DFT results

La2Ag4ZnGa (R-3m) | DFT (LDA) | formation energy: -0.21 eV/atom
Cs2SnPbI6 (P4/m) | PET-OMat-S (machine-learned potential) | elastic stiffness constant C<sub>44</sub>: 4.50 GPa
Mg2Hg2SeTe3 (Fmm2) | DFT-r2SCAN | ρ: 5.769 g/cm^3 | nearest-neighbor distance averaged over all atoms: 2.698 angstrom | unit cell dimension a: 9.096 angstrom | length of lattice vector b: 9.121 angstrom | c: 12.65 angstrom | average nearest-neighbor distance at the 4-coordinate Hg site: 2.810 angstrom
ThCr2Si2-type Ba-122, (001)-plane biaxial strain: -0.5% | DFT-PBE (remark: doubtful) | calculated band gap: 0.00 eV [measured: unstrained BaFe2As2 (phase not stated): band gap 0 eV (a metal, no gap)]
monoclinic Mn<sub>2</sub>P<sub>3</sub>O<sub>10</sub> (P2<sub>1</sub>/m) | DFT-r2SCAN | net magnetic moment μ: 0.60 μB/atom
monoclinic Pb<sub>8</sub>Cd<sub>2</sub>S<sub>5</sub>Te<sub>5</sub> (Cm), uniaxial [100] strain of +2%, laterally clamped | DFT-PBE | m<sub>e</sub>*: 0.28 m0
trigonal AgCuCl<sub>2</sub> (P3m1), +3.6% biaxial strain in (0001), no Poisson relaxation | GFN1-xTB (tight binding) (remark: doubtful) | hole conductivity effective mass (directional harmonic mean): 5.072 m0
tetragonal CrOsO<sub>6</sub> (P4/mbm), (001)-plane biaxial strain: +0.5% | DFT-r2SCAN | V/N: 12.0 Å³ per atom
rhombohedral Pb<sub>2</sub>OS (R-3m) | WC | electronic density of states near the Fermi level (within about 0.2 eV): 0.020 states/eV per atom | polycrystalline shear modulus in the Voigt-Reuss-Hill approximation: 34.45 GPa | Young's modulus (Voigt–Reuss–Hill average): 90.59 GPa | elastic stiffness constant C<sub>11</sub>: 120.5 GPa | elastic stiffness constant C<sub>12</sub>: 60.89 GPa | elastic stiffness constant C<sub>13</sub>: 63.59 GPa
monoclinic In<sub>3</sub>AlGaAs<sub>5</sub> (Cm), -1% axial strain in the [010] direction | DFT-PBEsol | strain energy: 0.691 meV atom⁻¹ | tension-positive uniaxial stress: -0.860 GPa
cubic cadmium(II) fluoride | DFT-r2SCAN | formation energy: -2.49 eV/atom [measured: formation enthalpy -700.4 kJ/mol (C1 (fluorite), 298.15 K)]
orthorhombic BaTiTe<sub>2</sub>H<sub>2</sub> (Pmm2), (100)-plane biaxial strain: +1.5% | SevenNet-0 (machine-learned potential) | strain energy: 2.793 meV atom⁻¹ | average in-plane normal stress (+ tensile, − compressive): 1.420 GPa
tetragonal Mn<sub>3</sub>Co<sub>3</sub>GaPb (P4mm), lattice fixed to that of Mn<sub>3</sub>Co<sub>3</sub>GaGe | DFT-PBEsol | nearest-neighbor distance averaged over all atoms: 2.407 angstrom | average nearest-neighbor distance at the 12-coordinate Pb site: 2.612 angstrom
KScTi2O6 (Pmm2), at 15 GPa | DFT-PBEsol | unit cell dimension a: 3.255 angstrom | length of lattice vector b: 7.346 angstrom | c: 4.631 angstrom | ρ: 4.135 g/cm^3 | nearest-neighbor distance averaged over all atoms: 1.913 angstrom | minimum distance from K to its nearest neighbors: 2.424 angstrom
AgCu2Sn (Amm2) | SevenNet-0 (machine-learned potential) | polycrystalline shear modulus in the Voigt-Reuss-Hill approximation: 17.64 GPa | Young's modulus (Voigt–Reuss–Hill average): 49.92 GPa | isotropic Poisson ratio (VRH): 0.415 | v<sub>L</sub> (polycrystal): 3.653 km s⁻¹ | v<sub>t</sub> (polycrystal): 1.394 km s⁻¹ | Debye temperature derived from elastic moduli: 186.2 K
rhombohedral RbNiAsO<sub>4</sub> (R-3) | DFT-r2SCAN | net magnetic moment μ: 0.00 μB/atom
hexagonal InAlO<sub>3</sub> (P6<sub>3</sub>/mmc) | DFT (LDA) | V/N: 10.7 Å³ per atom
hexagonal RhSn (P6<sub>3</sub>/mmc) | DFT-PBEsol | density of states at the Fermi energy: 0.364 states/eV per atom | avg. Fermi velocity v<sub>F</sub>: 7.905 10⁵ m/s
rhombohedral La<sub>2</sub>NP (R-3m), (0001)-plane biaxial strain: -4.5% | PET-MAD-S 1.6 (machine-learned potential) | V/N: 20.9 Å³ per atom
V2O2Se (I41md) | DFT-PBEsol | net magnetic moment μ: 0.48 μB/atom
tetragonal AuScO<sub>2</sub> (P4/mmm) | rVV10 | electronic density of states near the Fermi level (within about 0.2 eV): 0.610 states/eV per atom | avg. Fermi velocity v<sub>F</sub>: 2.470 10⁵ m/s
tetragonal cesium superoxide, (001)-plane biaxial strain: -1% | SevenNet-l3i5 (machine-learned potential) (remark: without LO-TO splitting) | highest phonon wavenumber at q = 0 (without LO–TO splitting): 1110 cm⁻¹ [measured: unstrained CsO2 (I4/mmm): highest zone-centre phonon 1134 cm⁻¹ (powder, 295 K, Raman)]
rhombohedral HfV<sub>4</sub>C<sub>2</sub>N<sub>3</sub> (R3m), at a pressure of 8 GPa | r2SCAN+rVV10 | electronic density of states near the Fermi level (within about 0.2 eV): 0.575 states/eV per atom
rhombohedral Cs<sub>4</sub>CdNi<sub>3</sub>F<sub>12</sub> (R-3m) | PBE+U | net magnetic moment μ: 0.30 μB/atom
tetragonal RuIrO<sub>4</sub> (P-42<sub>1</sub>m), (110)-plane biaxial strain: -1.5% | DFT-r2SCAN | unit cell dimension a: 4.477 angstrom | c: 6.201 angstrom | ρ: 9.548 g/cm^3 | nearest-neighbor distance averaged over all atoms: 1.939 angstrom | minimum distance from O to its nearest neighbors: 1.911 angstrom | maximum distance from O to its first-shell neighbors: 1.998 angstrom
rhombohedral ordered Ga<sub>1.5</sub>Al<sub>0.5</sub>O<sub>3</sub> (R3), (0001)-plane biaxial strain: -1.5% | PET-OMAD-S (machine-learned potential) | V/N: 9.2 Å³ per atom
GdNaInHg (P4/nmm) | DFT-r2SCAN (remark: doubtful) | electronic density of states near the Fermi level (within about 0.2 eV): 0.433 states/eV per atom | spin polarization near the Fermi level: -17.00 %
monoclinic Mg<sub>3</sub>As<sub>2</sub>O<sub>8</sub> (P2<sub>1</sub>/c) | PBE+D3(BJ) | V/N: 13.6 Å³ per atom
monoclinic ordered In<sub>0.5</sub>Ga<sub>0.5</sub>N (Cm) | DFT-PBEsol | minimum distance from N to its nearest neighbors: 1.936 angstrom | maximum distance from N to its first-shell neighbors: 2.193 angstrom
trigonal InAl<sub>2</sub>P<sub>3</sub> (P3m1) | DFT-PBE | V/N: 22.6 Å³ per atom
NbW2Si6 (C222), +1% uniaxial strain along [100] | DFT-r2SCAN | calculated band gap: 0.00 eV
rhombohedral Zn<sub>2</sub>Ga<sub>3</sub>AlO<sub>8</sub> (R-3m), (0001)-plane biaxial strain: -0.75% | DFT-PBE | m<sub>e</sub>*: 0.27 m0